When V2F7 (C2/c) is calculated with r2SCAN+U, the V/N is 14.3 Å³ per atom.
When AlGd$_2$Re$_2$ (Immm) is calculated with r2SCAN meta-GGA, the V/N is 21.5 Å³ per atom.
When Cr$_3$Gd$_5$O$_{12}$ (P$\bar{1}$) is calculated with r2SCAN+U, the V/N is 12.2 Å³ per atom.
In the lab, RbBiF6 (R-3) shows a volume of 16.93 Å³/atom (diffraction). When RbBiF6 (P42/mcm) is calculated with PBE0, the V/N is 20.2 Å³ per atom.
When Ac$_8$Co$_7$O$_{24}$Te (R$\bar{3}$) is calculated with r2SCAN+U, the V/N is 12.7 Å³ per atom.
We ran r2SCAN+rVV10 on Br$_2$HfO (P6$_3$/mmc) and found that its V/N is 20.5 Å³ per atom.
When AgTeO3 (P21/m) is calculated with r2SCAN meta-GGA, the V/N is 13.8 Å³ per atom.
We ran r2SCAN+rVV10 on Au$_2$P$_2$Tl (Cmcm) and found that its V/N is 20.9 Å³ per atom.
We ran r2SCAN meta-GGA on Si$_6$SrY$_2$ (I4$_1$/amd) and found that its V/N is 20.4 Å³ per atom.
When trigonal CoFeTe₂ (P3̄m1) (spin-unpolarized) is calculated with r2SCAN+rVV10, the V/N is 17.0 Å³ per atom.
Experiment gives TlI (Pm-3m) a volume of 36.99 Å³/atom (diffraction). We ran r2SCAN+rVV10 on TlI (I41md) and found that its V/N is 41.5 Å³ per atom.
We ran r2SCAN meta-GGA on CuF$_4$Rb (I4/mcm) and found that its V/N is 17.1 Å³ per atom.
We ran r2SCAN meta-GGA on LiScSi (P$\bar{6}$2m) and found that its V/N is 17.1 Å³ per atom.
As measured, AgVO3 (C2/c) has a volume of 14.08 Å³/atom (diffraction). When AgVO3 (C2) is calculated with DFT (PBE), the V/N is 17.6 Å³ per atom.
When RbPt2Ge2 (I4/mmm) is calculated with r2SCAN meta-GGA, the V/N is 23.9 Å³ per atom.
When FeNaP (P4/nmm) is calculated with r2SCAN meta-GGA, the V/N is 17.1 Å³ per atom.
When CsMo3O8 (P-3m1) is calculated with HSE06 hybrid DFT, the V/N is 20.1 Å³ per atom.
We ran DFT (PBE) on ScTi2Al (I4/mmm) and found that its V/N is 18.2 Å³ per atom.
When HeNiO$_2$ (R$\bar{3}$m) is calculated with r2SCAN+rVV10, the V/N is 11.4 Å³ per atom.
When Al$_4$Mn$_3$Sc$_2$ (I4/mmm) is calculated with r2SCAN meta-GGA, the V/N is 16.4 Å³ per atom.
When AlTiZr (P6$_3$/mmc) is calculated with r2SCAN meta-GGA, the V/N is 18.5 Å³ per atom.
In experiments on SrF2 (Fm-3m), the volume is 15.54 Å³/atom (diffraction). When cubic SrF2 (Fm-3m) is calculated with r2SCAN0, the V/N is 16.0 Å³ per atom.
We ran r2SCAN+rVV10 on Cl$_6$Fe$_2$Ru (P$\bar{1}$) and found that its V/N is 20.5 Å³ per atom.
We ran r2SCAN+U on CuCo(SeO3)2 (P21/c) and found that its V/N is 11.5 Å³ per atom.
When PdVF6 (P2/m) is calculated with r2SCAN+U, the V/N is 15.1 Å³ per atom.
We ran r2SCAN meta-GGA on BrMg$_2$N (P$\bar{3}$m1) and found that its V/N is 18.3 Å³ per atom.
When F$_6$MnTh (Pmn2$_1$) is calculated with r2SCAN+U, the V/N is 12.7 Å³ per atom.
When Li3NiF5 (R3m) is calculated with r2SCAN+U, the V/N is 10.0 Å³ per atom.
When F$_4$GaTl (P4/mbm) is calculated with DFT (PBEsol), the V/N is 14.7 Å³ per atom.
When Na3AgFe2O6 (C2/m) is calculated with r2SCAN+U, the V/N is 11.1 Å³ per atom.
We ran r2SCAN meta-GGA on As$_9$Sc$_7$ (Fm$\bar{3}$m) and found that its V/N is 20.6 Å³ per atom.
We ran r2SCAN meta-GGA on NiPdTi$_2$ (Pmm2) and found that its V/N is 14.5 Å³ per atom.